When Y3NiPd2Al3 (P-62m) is calculated with r2SCAN, the bulk modulus is 100 GPa. We ran r²SCAN+rVV10 on Co2Fe4SiP (P-4m2) and found that its energy of formation is -0.3 eV/atom. When TaFeCl2F6 (P4/m) is calculated with r²SCAN+U, the density is 2.65 g/cm³. We ran HSE06 on TaON (Pnma) and found that its calculated least direct gap is 3.40 eV, its density is 12.46 g/cm³ and its energy above competing phases is 275 meV/atom. In experiments on TaON (C2/m), the smallest direct gap is 2.59 eV (powder, optical).